Computed values

compound; symmetry; case; theory; remark; result; lab value
ordered FeS₀.₅Te₀.₅; -; two-dimensional (2D) nanosheet, +4.8% uniaxial strain in its plane, at right angles to a shortest lattice vector, other dimensions held; MS2; doubtful; work function 4.45 eV; -
theta-alumina; -; -1.2% uniaxial strain along [001]; DFT (PBEsol); -; "longest Al–neighbour distance in the first coordination sphere 1.996 Å; average transverse strain 0.377 %"; -
L10 NiFe; P4/mmm, No. 123; -; DFT (PBEsol); -; "electronic density of states near the Fermi level (within about 0.2 eV) 0.645 states/eV per atom; Fermi-surface average of v_F 4.546 10⁵ m/s; spin polarisation of the electronic states near the Fermi level -31.21 %; maximum local spin moment 2.535 μB"; NiFe (alloy, Fm-3m): ordered moment = 2.6 μB (for Fe, neutron diffuse scattering)
HfTiS4; P2/m; -; PBE+D3(BJ); -; "shortest S–neighbor distance in the first coordination shell 2.433 Å; longest S–neighbour distance in the first coordination sphere 2.515 Å"; -
Fe-Pt compound FePt₃; P4/mmm, No. 123; +1.5% biaxial strain in the (001) plane; DFT (PBEsol); -; "electronic density of states near the Fermi level (within about 0.4 eV) 0.947 states/eV per atom; maximum local spin moment 3.245 μB; E_strain 5.703 meV/atom; half-trace of the in-plane stress tensor (compression negative) 4.095 GPa"; unstrained FePt3 (Cu3Au type, Pm-3m): ordered moment = 3.3 μB (for Fe, atomically ordered, neutron diffraction)
lanthanum bismuth aluminum oxide (LaBiAl₂O₆); R32, No. 155; -; DFT (PBEsol); -; hole effective mass (harmonic mean over directions) 1.742 mₑ; -
SnSTe; -; sheet; CHGNet 0.3.0 (machine-learned potential); -; average in-plane Young's modulus of the sheet 6.04 N/m; -
copper zinc oxide (CuZn₂O₃); I4̄m2, No. 119; -; DFT (PBEsol); -; "electronic density of states near the Fermi level (within about 0.2 eV) 0.493 states/eV per atom; spin polarisation of the electronic states near the Fermi level -50.75 %; maximum local spin moment 0.524 μB"; -